crystal	symmetry	system	functional	E_vac − EF [eV]	observed
C16 NiZr2	-	(101) surface plane, film 10.0 angstroms in thickness	r2SCAN	3.5	-
MoTaNb2S4Se4	-	ultrathin sheet	r2SCAN	5.8	-
Ru	-	(0001) surface plane, film 8.6 angstroms in thickness	r2SCAN+rVV10	5.1	work function = 5.4 eV ((0001) face)
monoclinic NiZr2P	P21/m, monoclinic	(010) surface plane, film 7.3 angstroms in thickness	LDA	3.9	-
orthorhombic TiZrHfN3	Imm2, orthorhombic	(010) surface plane, film 4.4 angstroms in thickness	PBEsol	2.7	-
hexagonal TiS	P63/mmc, hexagonal	(10-10) surface plane, film 8.5 angstroms in thickness	r2SCAN	3.9	-
PtCdAl4	R-3m	(11-20) surface, 8.5 Å film	PBEsol	4.2	-
orthorhombic Sn2CuAu	Imm2, orthorhombic	(010) surface plane, film 15.8 angstroms in thickness	PBEsol	4.5	-